hcp Al (space group P6₃/mmc, #194) was studied in r2SCAN meta-GGA, where its volume per atom equals 16.0 Å^3/atom. As measured, Al (Fm-3m) has a volume of 16.41 Å³/atom (diffraction).
Ti5Cr3 (space group P4/mmm) was studied in PET-OMat-S (machine-learned potential), where its volume per atom equals 15.0 Å^3/atom.
tetragonal CoIr₃ (space group I4/mmm, #139) was studied in DFT (PBEsol), where its volume per atom equals 13.2 Å^3/atom.
tetragonal TiZn₂O₄ ((001) biaxial strain, ε = +1.5%) was studied in DFT (PBEsol), where its volume per atom equals 10.9 Å^3/atom. When unstrained TiZn2O4 (P4322) is measured, the volume is 10.81 Å³/atom (diffraction).